## palladium telluride PdTe₂ (No. 205), at 3 GPa
DFT-PBE results
theoretical band gap Eg: 0.0 eV
observed: PdTe2 (P-3m1) at ambient pressure: band gap = 0 eV (a metal, no gap)

## As1 B1 (No. 194), +1% biaxial strain in the (0001) plane, other dimensions held
GFN1-xTB (tight binding) results
theoretical band gap Eg: 0.0 eV
observed: unstrained As1 B1 (F-43m): band gap = 1.8 eV (approximate value)

## indium gold antimonide InAuSb₂ (No. 156), on the lattice of InGaSb2
HSE03 results
theoretical band gap Eg: 0.0 eV

## Li3 S4 Sb1 (No. 217)
DFT-HSE06 results
theoretical band gap Eg: 3.0 eV